Computed values

SevenNet-l3i5 (machine-learned potential) gives Mg5ZnSe6 (space group R3, rhombohedral) an energy of formation of -1.15 eV/atom.
PET-OMat-S (machine-learned potential) gives Mn2Co4SiSb (space group R-3m) an elastic constant C44 of 70.03 GPa.
PW91 gives w-boron nitride (space group P63mc, hexagonal) a calculated smallest direct gap of 8.261 eV. Experiment gives BN (hexagonal (h-BN), P63/mmc) a smallest direct gap of 6.45 eV (film, doped, 300 K, photocurrent excitation spectroscopy).
EAM (force field) predicts that CoNiCu2 (space group P3m1, trigonal) ((0001)-plane biaxial strain: -2.4%) has a volume of 11.1 Å³/atom.
PBE+D3(BJ) gives In4Te2SeS (space group P3m1, trigonal) (remark: doubtful: the gap is so narrow that the bands may be inverted) a mean electron mass of 0.06 m_e.
DFT-PBEsol gives FeCoB (space group Ima2, orthorhombic) ((001)-plane biaxial strain: +0.75%) a longest distance from Fe to its first shell of neighbours of 2.657 Å and a strain normal to the (001) plane of -0.609 %.
DFT-PBE gives Cs2RbGe3I9 (space group P-3m1) a mean electron mass of 0.11 m_e.
PBEsol+U+D3(BJ)-ATM gives ordered Zr0.5Ti0.5O2 (space group Pmmn, orthorhombic) a mean electron mass of 1.10 m_e.
MACE-MPA-0 (machine-learned potential) gives NbMoN2 (space group P-6m2, hexagonal) a bulk modulus of 339 GPa.
DFT (LDA) predicts that InGaSeTe (space group P-6m2) has a volume of 28.9 Å³/atom.
DFT-PBEsol predicts that In2NP (space group P-4m2, tetragonal) has a shear modulus (Hill average) of 35.66 GPa, a Young's modulus (Hill average) of 94.65 GPa, an elastic constant C11 of 153.3 GPa, an elastic constant C12 of 48.79 GPa, an elastic constant C13 of 75.06 GPa and an elastic constant C33 of 117.9 GPa.
CHGNet 0.3.0 (machine-learned potential) predicts that ordered Cd0.5Zn0.5O (space group P-4m2, tetragonal) (-1.5% uniaxial strain parallel to [100]) has an energy relative to the unstrained cell of 0.701 meV/atom and a uniaxial stress, positive in tension of -1.010 GPa.
PBE+D3(BJ) gives Ge2SiN4 (space group Cc, monoclinic) (under 8 GPa) a mean electron mass of 0.33 m_e.
PET-OMAD-S (machine-learned potential) predicts that InBN2 (space group C2/m, monoclinic) (remark: doubtful: it includes the strain energy of another functional's geometry) has an energy of formation of -0.06 eV/atom.
PET-OMat-S (machine-learned potential) gives HfTiTa2Nb2C6 (space group P3m1) (-1.2% uniaxial strain along [0001]) an energy relative to the unstrained cell of 2.000 meV/atom and a uniaxial stress, positive in tension of -4.663 GPa.
DFT-PBEsol predicts that titanium orthosilicate (TiSiO4) (space group F-43m, cubic) (under 4 GPa) has a static permittivity of 4.8. As measured, Ti0.5Si0.5O2 (alloy) has a static permittivity of 23 (sol-gel film calcined at 600 C, 0.5 kHz to 13 MHz, approximate).